First-principles data

Q: What does PET-OMat-S (machine-learned potential) give for nickel disulfide [#58] (remark: without LO-TO splitting)?
A: The top optical phonon is 406 cm-1.
In experiments on NiS2 (Pa-3), the highest zone-centre phonon is 490 cm⁻¹ (Raman).